1. LaY5Bi6 (C2/m, #12): PET-MAD-S 1.6 (machine-learned potential) VRH shear modulus G 24.17 GPa, E_Hill 62.57 GPa, Poisson's ratio (Voigt–Reuss–Hill average) 0.294, polycrystalline longitudinal sound velocity 3.253 km/s, speed of sound (shear waves, polycrystal) 1.756 km/s, Debye temperature ΘD from the average sound velocity 183.0 K
2. Sn2TeSe (P-6m2, #187): BEEF-vdW atomic volume 32 A^3/atom
3. Hf4Zn2Ga5 (P2/m, #10): DFT-HSE06 density of electronic states g(E) within roughly 0.4 eV on either side of the Fermi level 0.308 states/eV per atom
4. SrCaWO5 (P1, #1): DFT-HSE06 theoretical band-gap energy 5.2 eV
5. Cd2SeTe (P3m1, #156): AK13 theoretical direct gap Eg,dir 1.484 eV
6. La2MoO6 (I-42m, #121): PET-OMAD-S (machine-learned potential) atomic volume 17 A^3/atom; vs lab value: volume = 14.85 Å³/atom (diffraction)
7. WTeO6 (P2/m, #10): SCAN (remark: doubtful: it includes the strain energy of another functional's geometry) energy relative to the ordered Cmmm structure 7.151 meV per atom
8. MnP-type iridium monosilicide, +4.5% [010] uniaxial strain, lateral dimensions fixed: OFR2 density of electronic states g(E) within roughly 0.2 eV on either side of the Fermi level 0.521 states/eV per atom, strain energy Es 17.56 meV per atom, uniaxial stress (tension positive) 8.159 GPa